Computed values

We ran PBEsol on HfNi2Cu [I-4m2] and found that its formation energy from the elements is -0.38 eV atom⁻¹. When MnNi4 [Immm] is calculated with r2SCAN, the volume per atom is 11.2 Å^3/atom. When TaHfWMo [F-43m] is calculated with r2SCAN, the volume per atom is 17.4 Å^3/atom. When Sc2RuPt [P4/mmm] is calculated with PBEsol (remark: doubtful), the average band velocity magnitude at EF is 5.031 10⁵ m/s. We ran MS0 on pyrochlore Sc2Si2O7 [Fd-3m] (at 2 GPa) and found that its volume per atom is 9.1 Å^3/atom. As measured, Sc2Si2O7 (C2/m) at ambient pressure has a volume of 11.47 Å³/atom (diffraction). We ran r2SCAN on orthorhombic calcium metagermanate perovskite ((100) biaxial strain, ε∥ = -2.25%, ε⊥ = 0) and found that its strain energy is 16.94 meV atom⁻¹ and its ⟨σ∥⟩ (tension positive) is -12.30 GPa. We ran HISS on Y4Sn2N [I4/mmm] and found that its computed band gap Eg is 0.00 eV. When AuGa [P6_3/mmc] is calculated with r2SCAN, the volume per atom is 18.7 Å^3/atom. As measured, AuGa (Pnma) has a volume of 17.14 Å³/atom (diffraction). We ran MACE-MPA-0 (machine-learned potential) on NaAuPbSe2 [P2/c] and found that its bulk modulus B0 is 22 GPa. When ScNi5Al4 [P4/mmm] is calculated with r2SCAN, the phonon-limited basal-plane resistivity at 300 K is 8.650 micro-ohm cm, the e-ph resistivity at 300 K (I ∥ c) is 13.79 micro-ohm cm, the λ is 0.315 and the electronic mean free path at T = 300 K is 11.79 nm. When TaNiCu4 [F-43m] is calculated with optB88-vdW, the formation energy from the elements is 0.06 eV atom⁻¹. When RbNaZrF6 [P312] is calculated with r2SCAN, the computed lowest direct bandgap is 7.888 eV.